Computed values

At the DFT-LDA level, NbHfSiGeO8 in No. 119 shows a near-Fermi-level density of states (DOS, window half-width ≈ 0.4 eV) of 0.306 states/eV per atom. According to DFT-LDA, P(S) in MoTiS2Te2 in No. 187 (site fraction 1/8) (remark: doubtful: it includes the strain energy of another functional's geometry) has a substitutional energy of 1.16 eV. As measured, Sb2Se3 (orthorhombic, Pbnm setting, Pnma) has an ionisation energy of 5.13 eV ((100) face, XPS valence band edge and secondary electron cut-off). At the PBE+D3 level, a nanosheet of rhombohedral antimony selenide (thickness of 2 layers) shows an ionisation energy of 5.22 eV. According to r²SCAN, the (1 0 0) monoclinic sodium nickel oxide surface (slab thickness = 10.0 Å) has an ionisation energy of 5.83 eV.